Simulation summary

cubic Laves phase TiCo2 ((110) plane strained biaxially by +3%) was studied in HSE, where its atomic volume equals 12.1 A^3/atom. Experiment gives unstrained TiCo2 (Fd-3m) a volume of 12.55 Å³/atom (diffraction). Within BLYP, CsTlIn2Cl4 [P2/m] is found to have an atomic volume of 39.2 A^3/atom. Within MS-PBEl, AuSi [Immm, No. 71] is found to have an atomic volume of 17.7 A^3/atom. SrZnOTe [P63mc] (-1.5% biaxial strain in the (10-10) plane) was studied in MACE-MPA-0 (machine-learned potential), where its atomic volume equals 23.5 A^3/atom. Within SevenNet-0 (machine-learned potential), K2Cd2OSe2 [C2/m] (+3% biaxial strain in the (010) plane) is found to have an atomic volume of 28.0 A^3/atom. SnS2 [Pbcn, No. 60] was studied in GGA-PBEsol, where its atomic volume equals 22.1 A^3/atom. Within r²SCAN, Be2Sn2P3Sb [C2, No. 5] is found to have an atomic volume of 21.7 A^3/atom. Within GGA-PBEsol, InGa2B2Sb5 [R3m, No. 160] is found to have an atomic volume of 25.1 A^3/atom. Within r2SCAN+rVV10, NbWS4 [P2/m] is found to have an atomic volume of 19.0 A^3/atom. Within DFT-LDA, AlPO4 [I-4, No. 82] is found to have an atomic volume of 15.1 A^3/atom. When it is measured, the volume is 12.94 Å³/atom (diffraction). Within r²SCAN, hcp Fe [P63/mmc] (+0.75% biaxial strain in the (11-20) plane) is found to have an atomic volume of 10.0 A^3/atom. Experiment gives unstrained Fe (Im-3m) a volume of 11.73 Å³/atom (diffraction). Within GFN1-xTB (tight binding), fcc Cu ((110) plane strained biaxially by +1%) is found to have an atomic volume of 14.1 A^3/atom. When unstrained Cu (Fm-3m) is measured, the volume is 11.60 Å³/atom (diffraction). Within GGA-PBEsol, ordered CdS0.2Se0.8 [R3m, No. 160] is found to have an atomic volume of 27.4 A^3/atom. V7Cr [I4/mmm, No. 139] ((001) plane strained biaxially by +1.5%) was studied in HSE, where its atomic volume equals 12.8 A^3/atom. Ba2Ta2O7 [Cmcm, No. 63] (at p = 20 GPa) was studied in PET-MAD-S 1.6 (machine-learned potential), where its atomic volume equals 12.7 A^3/atom. TiCoSi [P4/nmm, No. 129] was studied in DFT-LDA, where its atomic volume equals 12.7 A^3/atom. Within WC, SnSi6C [Pm] (-2.25% biaxial strain in the (100) plane) is found to have an atomic volume of 17.7 A^3/atom. La2PdCuGe2 [P-6m2, No. 187] was studied in r²SCAN, where its atomic volume equals 22.7 A^3/atom. Within HSE, Ga4NSbPAs [I-4, No. 82] is found to have an atomic volume of 20.0 A^3/atom. Within HISS, ordered Ga0.75Al0.25Sb [Pm, No. 6] is found to have an atomic volume of 28.5 A^3/atom. RbCdAlBr6 [P312, No. 149] was studied in PET-OMAD-S (machine-learned potential), where its atomic volume equals 34.0 A^3/atom. In2B2As3Sb [Cm, No. 8] was studied in PET-OMAD-S (machine-learned potential), where its atomic volume equals 21.0 A^3/atom. ordered GeS1.5Se0.5 [P1, No. 1] was studied in rVV10 (remark: doubtful: it relaxed to a cell whose proportions differ from the given one's by over 8%), where its atomic volume equals 27.0 A^3/atom. Within r2SCAN+D4, InSiS3 [P-31m] (+1% biaxial strain in the (0001) plane) is found to have an atomic volume of 22.3 A^3/atom.